Simulation summary

| Compound | Symmetry | System | Theory | Cell volume per atom [Å³/atom] | experiment |
|---|---|---|---|---|---|
| Ge2N4Si | P21/m | +1% equibiaxial strain in (001) | PET-OMAD-S (machine-learned potential) | 11.9 | - |
| In2Ga3AlAs6 | P3m1 | - | PBE+D3(BJ) | 25.3 | - |
| CaO4RuSr | I4mm | - | PBE | 13.3 | - |
| zinc-blende CdSe | F-43m | +1.5% uniaxial strain along [001] | vdW-DF-C09 | 28.6 | unstrained CdSe (P63mc): volume 28.05 Å³/atom (diffraction) |
| Co2O6SrZr | P4/mmm | under 12 GPa pressure | optB88-vdW | 9.8 | - |
| BaCdFP | P4/nmm | +4.5% equibiaxial strain in (001) | PBE | 24.0 | - |
| AlB2-type ZrB2 | P6/mmm | - | BLYP | 10.6 | volume 10.18 Å³/atom (diffraction) |
| CaO6SrTi2 | Amm2 | -3% equibiaxial strain in (001) | PET-OMat-S (machine-learned potential) | 11.8 | - |
| Cd4S3Se3Zn2 | P3m1 | +1.5% equibiaxial strain in (0001) | Stillinger-Weber (force field) | 25.0 | - |
| AlNiRuTi | P4mm | - | PBE | 13.6 | - |
| Cs2AgInCl6 double perovskite | Fm-3m | - | r2SCAN | 29.1 | volume 28.68 Å³/atom (213 K, diffraction) |
| CuAg3Cl4 | P-43m | - | optB88-vdW | 25.5 | - |
| ordered Hg0.5Zn0.5Te | P3m1 | - | LDA | 30.5 | - |
| B5InP6 | Amm2 | - | PBE+D3(BJ) | 16.9 | - |
| AuGeSc | P63mc | under 10 GPa pressure | PBE | 17.5 | AuGeSc (P63mc) at ambient pressure: volume 18.34 Å³/atom (diffraction) |
| AgCu | P3m1 | -0.75% equibiaxial strain in (11-20) | PET-OMAD-S (machine-learned potential) | 14.1 | - |
| Cd2MgSe4Zn | I-4 | +2.4% equibiaxial strain in (001) | PET-OMat-S (machine-learned potential) | 27.9 | - |
| N3PSn | Amm2 | - | PBEsol | 13.8 | - |
| Al2Ga2O8Si | C2/m | - | PBE | 10.3 | - |
| Ba2InSbO6 | R-3 | - | PBEsol | 14.3 | - |
| Pt | Fm-3m | - | revPBE | 15.9 | volume 15.08 Å³/atom (diffraction) |
| Zr2GeSiO8 | Pmmm | - | PBE | 11.2 | - |
| Cl2K5PS4 | Amm2 | - | r2SCAN | 30.7 | - |
| CoTaN2 | P-6m2 | - | PBE | 10.2 | - |